Calculated properties

Q: What does r²SCAN give for CuCo₅Ti₆ (space group #71)?
A: The volume is 13.5 Å³/atom.

Task: estimate the r²SCAN result for CrScSr₃O₆ (space group #167).
Answer: volume 13.4 Å³/atom

Q: What does r2SCAN0 give for Sr₁₆Si₇O₃₂N (space group #1)?
A: The volume is 13.8 Å³/atom.

Q: What does r2SCAN+U give for MnN₂O₆ (space group #205)?
A: The volume is 12.5 Å³/atom.
In experiments on MnN2O6 (Pa-3), the volume is 11.85 Å³/atom (diffraction).

Q: What does r²SCAN give for AuLaO₃ (space group #12)?
A: The volume is 15.3 Å³/atom.
Experiment gives AuLaO3 (Pbcm) a volume of 15.02 Å³/atom (diffraction).

Task: estimate the r²SCAN result for Bi₂FeY₆ (space group #189).
Answer: volume 28.5 Å³/atom

Task: estimate the r²SCAN result for Al₆PtBa (space group #123).
Answer: volume 20.7 Å³/atom

Q: What does r2SCAN+rVV10 give for CuPbF₆ (space group #2)?
A: The volume is 13.2 Å³/atom.

Task: estimate the r²SCAN result for Sc3Fe7B2 (space group R-3m).
Answer: volume 12.7 Å³/atom

Q: What does r2SCAN+rVV10 give for HgPbAg₂TeSe₃ (space group #8)?
A: The volume is 29.6 Å³/atom.

Q: What does r²SCAN give for Pd₃Ta₂ (space group #139)?
A: The volume is 15.9 Å³/atom.

Task: estimate the HSEsol result for SnTlPS₄ (space group #33).
Answer: volume 24.6 Å³/atom